Computed values

Cd substituting for Zn in BeZnSi2P4 [I-4] (1 in 5) was studied in HSE06 hybrid DFT, where its calculated widest DOS gap near the Fermi level EF equals 2.009 eV and its calculated E_gap (HOMO-LUMO) equals 2.009 eV.
Within r2SCAN meta-GGA, a neutral V_La center in a sheet of LaH2Cl (72-atom simulation cell) (remark: doubtful: the cell's symmetry or starting geometry may have kept it from a lower structure) is found to have a calculated widest DOS gap near the Fermi level EF of 1.320 eV and a calculated E_gap (HOMO-LUMO) of 0.000 eV.
A neutral H_i center in tetragonal GaBP2 [P-4m2, No. 115] (32-atom simulation cell) was studied in B3LYP, where its calculated widest DOS gap near the Fermi level EF equals 1.261 eV, its calculated E_gap (HOMO-LUMO) equals 1.261 eV, its cell spin magnetic moment equals 0.982 μ_B and its maximum atom-resolved spin moment equals 0.296 μ_B.
Within DD-RSH-CAM, trigonal RbGaPH [P3m1, No. 156] is found to have a calculated widest DOS gap near the Fermi level EF of 2.937 eV and a calculated E_gap (HOMO-LUMO) of 2.937 eV.
W substituting for Cu in delafossite LaCuO2 [R-3m] (1 in 8) was studied in r2SCAN meta-GGA (remark: doubtful: the run may have ended in a false, metastable or unconverged electronic or spin state), where its calculated widest DOS gap near the Fermi level EF equals 0.562 eV and its calculated E_gap (HOMO-LUMO) equals 0.000 eV.
Within r²SCAN+D3(BJ), W substituting for Ag in AgNCO [P21/m] (1 in 8) (remark: doubtful) is found to have a calculated widest DOS gap near the Fermi level EF of 0.887 eV and a calculated E_gap (HOMO-LUMO) of 0.887 eV.
Within HSE12s, an As_P center (site 4 of 5) in monoclinic Ga4Al6P5Sb5 [Cm, No. 8] (As doping level: 10%) (remark: doubtful: the cell isn't fully relaxed) is found to have a calculated widest DOS gap near the Fermi level EF of 0.649 eV and a calculated E_gap (HOMO-LUMO) of 0.649 eV.
Cl substituting for S (site 4 of 4) in a sheet of Hf3TiS4Se4 (1 in 12) was studied in DFT (PBEsol) (remark: doubtful), where its calculated widest DOS gap near the Fermi level EF equals 0.274 eV.
A neutral Ga vacancy (site 1 of 5) in InGa5AlP7 [Imm2] (28-atom cell) was studied in HSE06 hybrid DFT, where its calculated widest DOS gap near the Fermi level EF equals 1.850 eV and its calculated E_gap (HOMO-LUMO) equals 0.000 eV.
Within HSE06 hybrid DFT, Ca4PdN2 [Cmcm] is found to have a calculated widest DOS gap near the Fermi level EF of 0.684 eV and a calculated E_gap (HOMO-LUMO) of 0.684 eV.
An As_O center (3-fold site) in cubic calcium aluminum oxide (Ca4Al6O13) [I-43m, No. 217] (1 out of 26) was studied in HSE06 hybrid DFT, where its calculated widest DOS gap near the Fermi level EF equals 2.273 eV, its calculated E_gap (HOMO-LUMO) equals 2.273 eV, its cell spin magnetic moment equals 1 μ_B and its maximum atom-resolved spin moment equals 0.381 μ_B.
In experiments on undoped Cu2ZnGeS4 (I-4), the band gap is 2.25 eV (single crystal, spectroscopic ellipsometry at room temperature). A Pt_Ge center in kesterite Cu2ZnGeS4 [I-4, No. 82] (1 out of 4) was studied in HSE06 hybrid DFT, where its calculated widest DOS gap near the Fermi level EF equals 0.847 eV and its calculated E_gap (HOMO-LUMO) equals 0.000 eV.
Experimentally, undoped Li2ZnSnS4 (Pc) has a band gap of 2.87 eV (powder, diffuse reflectance). Within HSE06 hybrid DFT, a Pb_Li center (site 1 of 2) in monoclinic lithium zinc tin sulfide (Li2ZnSnS4) [Pc, No. 7] (1 out of 8) is found to have a calculated widest DOS gap near the Fermi level EF of 1.580 eV, a calculated E_gap (HOMO-LUMO) of 0.704 eV, a cell spin magnetic moment of 1 μ_B and a maximum atom-resolved spin moment of 0.185 μ_B.
Within HSE12s, an Au_Sb center (3-fold site) in monoclinic Sb2AsS2 [C2/m, No. 12] (1 out of 12) (remark: doubtful) is found to have a calculated widest DOS gap near the Fermi level EF of 0.276 eV.
triclinic hafnium molybdenum oxide (Hf2MoO6) [P-1, No. 2] was studied in r2SCAN meta-GGA, where its calculated widest DOS gap near the Fermi level EF equals 1.363 eV and its calculated E_gap (HOMO-LUMO) equals 0.033 eV.
N substituting for O in Rb2IrO2F4 [C2/m] (1 in 8) was studied in HSE06 hybrid DFT (remark: doubtful), where its calculated widest DOS gap near the Fermi level EF equals 1.756 eV.
Experiment gives undoped As2Te3 (monoclinic, C2/m) a band gap of 1.0 eV (0 K). Within HSE06 hybrid DFT, V substituting for As (6-fold site) in α-As2Te3 [C2/m] (1 in 12) is found to have a calculated widest DOS gap near the Fermi level EF of 0.660 eV, a calculated E_gap (HOMO-LUMO) of 0.660 eV, a cell spin magnetic moment of 2 μ_B and a maximum atom-resolved spin moment of 2.091 μ_B.
monoclinic magnesium cadmium zinc oxide (Mg3Cd2Zn2O7) [Cm, No. 8] was studied in BLYP, where its calculated widest DOS gap near the Fermi level EF equals 1.003 eV and its calculated E_gap (HOMO-LUMO) equals 1.003 eV.
Cu2ZnSnS4 [I-4] was studied in DFT-LDA (remark: doubtful), where its calculated widest DOS gap near the Fermi level EF equals 0.237 eV.
orthorhombic francium magnesium sulfide (Fr2MgS2) [Ibam, No. 72] was studied in r²SCAN0, where its calculated widest DOS gap near the Fermi level EF equals 4.127 eV and its calculated E_gap (HOMO-LUMO) equals 4.127 eV.
A Zn_Tl center in orthorhombic thallium aluminum fluoride (Tl2AlF5) [Cmcm, No. 63] (1 out of 8) was studied in DD-r²SCANH (remark: doubtful), where its calculated widest DOS gap near the Fermi level EF equals 3.872 eV.
Measurements on undoped ScVO4 (I41/amd) find an optical gap of 3.49 eV (77 K, lowest band of the luminescence excitation spectrum). A Bi_Sc center in zircon-type ScVO4 [I4_1/amd, No. 141] (1 out of 6) was studied in HSE06 hybrid DFT, where its calculated widest DOS gap near the Fermi level EF equals 3.367 eV and its calculated E_gap (HOMO-LUMO) equals 3.367 eV.
Within r²SCAN+rVV10, monoclinic gallium niobium oxide (GaNbO4) [C2/m, No. 12] is found to have a calculated widest DOS gap near the Fermi level EF of 4.045 eV and a calculated E_gap (HOMO-LUMO) of 4.045 eV.
Within HSE06 hybrid DFT, a P_Se center (site 3 of 4) in rhombohedral cadmium mercury selenide (Cd5HgSe6) [R3, No. 146] (1 out of 12) is found to have a calculated widest DOS gap near the Fermi level EF of 1.071 eV and a calculated E_gap (HOMO-LUMO) of 0.000 eV.